Computed values

[PBEsol] Ba2NdRuO6 (space group Fm-3m) (remark: doubtful: the run may have ended in a false, metastable or unconverged electronic or spin state): DOS within ~0.2 eV of E_F = 1.038 states/eV per atom, spin polarization near the Fermi level = -26.43 %, maximum local spin moment = 1.166 μ_B; vs experimental value: Ba2NdRuO6 (P21/c): ordered moment = 2.3 μB (powder, for Nd, 7 K, neutron diffraction)
[PBEsol] Mn3Pt7 (space group C2/m), -3% uniaxial strain along [010], other dimensions held: DOS within ~0.2 eV of E_F = 0.863 states/eV per atom, spin polarization near the Fermi level = 39.23 %, maximum local spin moment = 3.645 μ_B, strain energy per atom = 13.92 meV/atom, uniaxial tensile stress (negative in compression) = -10.31 GPa
[r²SCAN] Co5Ni4 (space group I4/mmm), +1.5% shear strain between [001] and [110]: DOS within ~0.2 eV of E_F = 0.915 states/eV per atom, spin polarization near the Fermi level = -70.92 %, maximum local spin moment = 1.886 μ_B
[MN12-SX] ScPt7 (space group Fm-3m) (remark: doubtful): DOS within ~0.2 eV of E_F = 0.752 states/eV per atom
[PBEsol] Ni6IrCo (space group P4/mmm): DOS within ~0.2 eV of E_F = 1.701 states/eV per atom, spin polarization near the Fermi level = -50.62 %, maximum local spin moment = 1.743 μ_B, MCA energy (positive for easy-axis anisotropy) = 0.241 meV/atom, MAE per unit volume (positive for easy-axis anisotropy) = 3.522 MJ/m³, element-resolved orbital moment for the most magnetic element = 0.106 μ_B
[r²SCAN] Hf5N4 (space group I4/m), -3.6% biaxial strain in the (110) plane, other dimensions held (remark: doubtful: the k-mesh, or the interpolation on it, may be too coarse): DOS within ~0.2 eV of E_F = 0.420 states/eV per atom
[PBEsol] CaIr2In2 (space group I4/mmm), +1% uniaxial strain along [001]: DOS within ~0.2 eV of E_F = 0.449 states/eV per atom, strain energy per atom = 0.607 meV/atom, uniaxial tensile stress (negative in compression) = 0.849 GPa
[r²SCAN] KSmSe2 (space group R-3m): DOS within ~0.2 eV of E_F = 1.256 states/eV per atom, mean Fermi speed = 0.461 10⁵ m/s, spin polarization near the Fermi level = 99.76 %, maximum local spin moment = 5.046 μ_B